Calculations on ordered InAs0.8Sb0.2 in R3m, no. 160 with DFT (PBE) yield a heat of formation of -0.20 eV/atom.
When ZnS (phase not stated) is measured, the electron affinity is 3.9 eV (300 K). With DFT-LDA, we obtain for the (10-10) face of wurtzite ZnS in P63mc, no. 186 (d_slab = 6.6 Å) an electron affinity (EA) of 3.59 eV.
With DFT (PBEsol), we obtain for the (11-20) face of Li4NCl in R-3m, no. 166 (d_slab = 3.6 Å) an electron affinity (EA) of 1.90 eV.
With DFT (PBE), we obtain for a neutral Ga vacancy in GaAs in P3m1 (36-atom cell) an average outward displacement of the defect's nearest neighbors of -0.179 Å and a maximum atomic displacement in the host lattice of 0.321 Å.
With DFT (PBEsol), we obtain for CrAlB3 in Cm, no. 8 (remark: doubtful) a density of states within about 0.2 eV of the Fermi energy of 0.165 states/eV per atom.
Calculations on a neutral Ti-on-Nb antisite in ordered TiTa0.5Nb0.5Ru2 in P4/mmm, no. 123 (32-atom supercell, referenced to the pure elements) with DFT (PBEsol) yield an energy of formation of -1.29 eV.
With r²SCAN+D3(BJ), we obtain for a two-dimensional (2D) nanosheet of SbPO4 in P21/m, no. 11 (1-layer-thick film) a calculated electronic band gap of 5.02 eV.
Calculations on the (11-20) surface of FeCo2 in P-6m2 (6.1 Å film) with r2SCAN meta-GGA yield a magnetic moment of 2.16 μ_B/atom.
Calculations on Si3As4 in P-43m, no. 215 with DFT (PBE) yield a polycrystalline P-wave velocity of 5.151 km/s, a transverse acoustic velocity vT in polycrystalline form of 3.069 km/s and an elastic-constant Debye temperature TD of 360.4 K.
In experiments on bulk Li2CO3 (C2/c), the optical gap is 7.5 eV (roughly, between 7.1 and 7.6 eV by the onset's assumed shape, at 295 K, by reflection electron energy loss spectroscopy). With DFT (PBEsol), we obtain for the (001) face of zabuyelite (Li2CO3) in C2/c, no. 15 (d_slab = 8.4 Å) a calculated minimum vertical band gap of 5.198 eV.
With PBE+D3(BJ), we obtain for a two-dimensional (2D) nanosheet of HfSnS2Se2 in Pm, no. 6 (1-layer-thick film) a heat of formation of -0.84 eV/atom.
Calculations on a Se-for-As substitution (site 2 of 3) in ordered Ga0.8Al0.2P0.4As0.6 in Cm, no. 8 (1 in every 9 substituted) with DFT-LDA yield a substitutional energy of 0.45 eV.
Calculations on neutral interstitial B in B27 TiSi (32-atom host supercell) with DFT (PBE) yield a density of states within about 0.4 eV of the Fermi energy of 0.440 states/eV per atom.
With DFT (PBEsol), we obtain for a slab cut parallel to the (010) plane of TiRuO4 (~13 Å slab cut parallel to {110} of the tetragonal parent structure, with S occupying the outermost O sites) a density of states within about 0.2 eV of the Fermi energy of 0.569 states/eV per atom, a spin polarization around the Fermi energy of 10.45 % and a largest local spin magnetic moment μ_spin of 0.328 μB.
With DFT (PBE), we obtain for an In-for-Sb substitution in Hf6NiSb2 in P31m, no. 157 (1 in every 6 substituted) a substitutional energy of 1.26 eV.
With DFT (PBE), we obtain for an Al-for-Zn substitution (site 1 of 3) in ordered Hg0.25Zn0.75Te in P3m1, no. 156 (8.33% Al substitution) a calculated largest gap near EF of 0.291 eV and a calculated ε(lowest unoccupied) − ε(highest occupied) of 0.000 eV.